Simulation summary

CuS$_{2}$ (copper sulfide) in Pnnm, no. 58 by DFT (PBEsol) -> EPC constant λ 0.402, electron MFP at 300 K 6.600 nm; vs measured: CuS2 (Pa-3): electron–phonon coupling constant = 0.47 (by McMillan's formula, from Tc and the Debye temperature)
SnZrBr$_{6}$ (tin zirconium bromide) in R-3, no. 148 by HSEsol -> lowest Γ-point phonon frequency excluding acoustic modes (imaginary reported as negative) 35.61 1/cm
TiGeSi2O8 in Immm, -0.8% biaxial strain in the (001) plane by DFT-LDA -> theoretical E$_{g}$^dir 1.521 eV
TaRuCo in P63/mmc by SG4 (remark: without LO-TO splitting) -> maximum zone-center phonon frequency (no LO-TO splitting) 272 1/cm
Ag2CuSn in Amm2 by SevenNet-l3i5 (machine-learned potential) (remark: without LO-TO splitting) -> maximum zone-center phonon frequency (no LO-TO splitting) 160 1/cm
Pb$_{6}$SSe$_{4}$Te in P3m1, no. 156 by TPSSh -> theoretical E$_{g}$^dir 0.731 eV
VRhSn in F-43m, on the lattice of TaRhSn by GW (G0W0 from r2SCAN) -> theoretical E$_{g}$^dir 1.318 eV
ZrAuCuZn intermetallic in F-43m, no. 216 by DFT (PBEsol) -> bulk modulus B$_{0}$ 145 GPa
β-ZrSi, (010) biaxial strain, ε$_{∥}$ = +3%, ε$_{⊥}$ = 0 by DFT (PBEsol) (remark: doubtful) -> mean Fermi speed 4.104 10⁵ m/s
Cd$_{2}$SnPbSb$_{4}$ (cadmium tin lead antimonide) in I-4, no. 82 by r2SCAN meta-GGA -> formation energy per atom 0.0 eV per atom
CdHgSeTe in Pm by Stillinger-Weber (force field) -> lowest Γ-point phonon frequency excluding acoustic modes (imaginary reported as negative) 46.76 1/cm
ordered Hf$_{0.5}$Zr$_{0.5}$Rh$_{3}$ in P4/mmm, no. 123, fixed HfNbRh$_{6}$ cell by BLYP -> near-Fermi-level density of states (DOS, window half-width ≈ 0.2 eV) 0.916 states/eV per atom
Na$_{2}$LaTlI$_{6}$ (sodium lanthanum thallium iodide) in R3, no. 146 by r2SCAN+D4 (remark: without LO-TO splitting) -> maximum zone-center phonon frequency (no LO-TO splitting) 149 1/cm
MgCd3S2Se2 in R3m, at 3 GPa by HSE06 hybrid DFT -> theoretical E$_{g}$^dir 1.916 eV
wurtzite BP, uniaxial [11-20] strain of +2% by GFN1-xTB (tight binding) -> cell volume per atom 12 Å3/atom; vs measured: unstrained BP (F-43m): volume = 11.77 Å³/atom (diffraction)
Al$_{3}$B$_{2}$As$_{5}$ in Imm2, no. 44, +1.5% biaxial strain parallel to (100) by PET-MAD-S 1.6+D3(BJ) (machine-learned potential) -> cell volume per atom 19 Å3/atom
GaTaO4 in Cmmm, +3% uniaxial strain along [010] by r2SCAN meta-GGA -> theoretical E$_{g}$^dir 2.531 eV
Tl2Ga2Se3Te in R3m by r2SCAN+D3(BJ) -> ρ$_{calc}$ 6.519 g/cm^3, average nearest-neighbor distance 2.604 angstrom, lattice parameter a 4.018 angstrom, unit-cell parameter c 49.88 angstrom, average distance from the Tl site to its 4 nearest neighbors 2.729 angstrom
ordered Ga$_{0.4}$Al$_{0.6}$N in R3m, no. 160, pressurized to 4 GPa by r2SCAN meta-GGA -> cell volume per atom 11 Å3/atom
AlGa$_{3}$N$_{2}$AsSb in Pmm2, no. 25 by WC (remark: doubtful: it includes the strain energy of another functional's geometry) -> Al$_{4}$N$_{2}$AsSb–Ga$_{4}$N$_{2}$AsSb mixing energy (Pmm2 endmembers as reference) 20.79 meV per atom
YPdSi$_{2}$ (yttrium palladium silicide) in R-3m, no. 166 by r2SCAN meta-GGA -> near-Fermi-level density of states (DOS, window half-width ≈ 0.2 eV) 0.327 states/eV per atom, mean Fermi speed 6.578 10⁵ m/s, direction-averaged Drude plasma frequency 4.806 eV, unscreened plasma energy in the basal plane 4.913 eV, intraband plasma frequency ω$_{p}$ (E ∥ c) 4.583 eV, bulk resistivity × MFP, directional mean 15.36 10⁻¹⁶ Ω m²
ordered Ge$_{0.75}$Si$_{0.25}$ in P3m1, no. 156, +1% biaxial strain parallel to (0001) by N12-SX -> theoretical E$_{g}$ 0.6 eV
AgMn$_{2}$InTe$_{4}$ (silver manganese indium telluride) in I-42m, no. 121 by MS0 -> theoretical E$_{g}$ 1.4 eV
HfTiMoPd in P4mm by DFT (PBEsol) -> near-Fermi-level density of states (DOS, window half-width ≈ 0.2 eV) 0.669 states/eV per atom, mean Fermi speed 3.634 10⁵ m/s, isotropic shear modulus μ (Hill approximation) 59.98 GPa, Young's modulus E in the Hill approximation 161.3 GPa, C11 267.4 GPa, C12 138.6 GPa